Simulation summary

DD-r2SCANH gives Föppl-structure LiO (+1.5% uniaxial strain along [1-100]) a theoretical direct band gap of 6.625 eV and a median energy of optical transitions of 15.12 eV. As measured, unstrained LiO (P63/mmc) has an optical gap of 3.0 eV (powder, 295 K, UV/Vis diffuse reflectance).
HSE06 gives NiMoSb2 (P63/mmc) a lowest optical phonon frequency at Γ (imaginary shown as negative) of 88.70 cm^-1.
N12 gives InZr₆Hf (Cmmm, orthorhombic) (P4/mmm order) a DOS within ~0.4 eV of EF of 1.251 states/eV per atom.
PBEsol gives Ni₅Pt₄ (C2/m, monoclinic) (spins ferromagnetic) an average volume per atom of 12.6 Å³/atom.
r²SCAN predicts that BiLiO₃ (R3c, rhombohedral) has an average volume per atom of 11.7 Å³/atom.
PBEsol+D3(BJ) predicts that Cs2ZnSi (Cmcm) (-2% biaxial strain in the (001) plane) has a mh* (harmonic average over directions) of 0.486 m_0.
LDA gives In₄Au₂Sb (I4mm, tetragonal) a DOS within ~0.2 eV of EF of 0.394 states/eV per atom.
r²SCAN gives AlTiO₃ (R3̄, rhombohedral) a net spin moment of 0.20 μB/atom.
TASK gives HfS₃ (P2₁/m, monoclinic) (+3% uniaxial strain along [100]) a theoretical band gap Eg of 1.88 eV. When unstrained HfS3 (ZrSe3 type, P21/m) is measured, the optical gap is 1.95 eV (diffuse reflectance spectroscopy).
PBEsol gives CuPt₅Co₄ (P4/mmm, tetragonal) (+1% biaxial strain in the (001) plane) a cell length a of 2.700 angstrom, a c of 17.97 angstrom, a volumetric mass density of 16.16 g/cm^3, an average nearest-neighbor distance of 2.609 angstrom, a smallest first-neighbour distance of platinum of 2.586 angstrom and a distance from platinum to the furthest atom in its first coordination sphere of 2.700 angstrom.
r2SCAN+rVV10 predicts that PbSiO₃ (Pmmn, orthorhombic) (on the lattice of PbCO3) has a theoretical band gap Eg of 3.97 eV.
HLE16 gives Al₃In₄Sb₇ (R3m, rhombohedral) (R3m order with 14% unlike pairs) a theoretical direct band gap of 0.197 eV.